First-principles data

- rhombohedral PbSnTe$_{2}$ [R$\bar{3}$m, no. 166]: DFT (PBEsol) bulk modulus K 46 GPa
- Ta3Sn [Pm-3n]: vdW-DF-cx (remark: doubtful: it includes the strain energy of another functional's geometry) ΔH$_{f}$ -0.02 eV atom⁻¹
- cubic TiNi$_{2}$Zr [Fm$\bar{3}$m, no. 225], fixed TiNi$_{2}$Al cell: DFT-LDA net magnetic moment μ 0.00 μ_B/atom
- cubic KTO, biaxially strained by -2.4% in the (001) plane: DFT (PBEsol) (remark: without LO-TO splitting) highest optical phonon frequency at Γ 630 cm-1 [expt.: unstrained KTaO3 (Pm-3m): highest zone-centre phonon = 543 cm⁻¹ (powder, 300 K, infrared reflectivity)]